Crystal	Symmetry	experimental value	Method	Formation energy from the elements [eV atom⁻¹]
HfAu$_3$	Pmmn	-	OFR2	-0.51
rutile tin(IV) oxide	P4$_2$/mnm	formation enthalpy = -580.7 kJ/mol (tetragonal, 298 K)	r2SCAN, corrected for spin-orbit coupling	-1.86
alpha-cuprous azide	-	formation enthalpy = 67.23 kcal/mol	PBE0	0.62
BaLa$_2$In$_2$Se$_7$	Pbam	-	HSE06 hybrid DFT	-1.65
CsCl-type caesium auride	-	-	SCAN	-0.43
Sc$_5$Si$_3$	P6$_3$/mcm	formation enthalpy = -719.1 kJ/mol, or -0.9316 eV/atom (solute-solvent drop calorimetry at 1473 K)	BEEF-vdW	-0.75
YAg	Pm-3m	formation enthalpy = -53.6 kJ/mol, or -0.278 eV/atom	revPBE	-0.34
sulvanite copper niobium sulfide	P$\bar{4}$3m	-	DFT (PBE)	-0.62